We ran MACE-MPA-0 (machine-learned potential) on a hexagonal intermetallic Co5Cu(11-20) slab (P-6m2, #187) (6.2 Å slab) and found that its surface energy is 2.4 J/m2.

We ran SevenNet-l3i5 (machine-learned potential) on a neutral Se monovacancy (site 5 of 5) in trigonal S3 Se5 Sn2 Zr2 (P3m1, #156) (36-atom cell, chemical potentials of the pure elements) (remark: doubtful: it includes the strain energy of another functional's geometry) and found that its formation energy is 2.4 eV.

When the (11-20) surface of Mg3Pd4Al2 (P-3m1) (8.7 Å film) is calculated with r2SCAN, the computed band gap is 0.0 eV.

Experimentally, MoO3 (P21/m) has a = 3.954, b = 3.687, c = 7.095 Å (on the paper's own axes). We ran r2SCAN+rVV10 on ε-MoO3 and found that its lattice constant a is 3.906 Å, its lattice constant b is 3.677 Å, its lattice constant c is 7.075 Å and its β of the conventional cell is 103.6 °.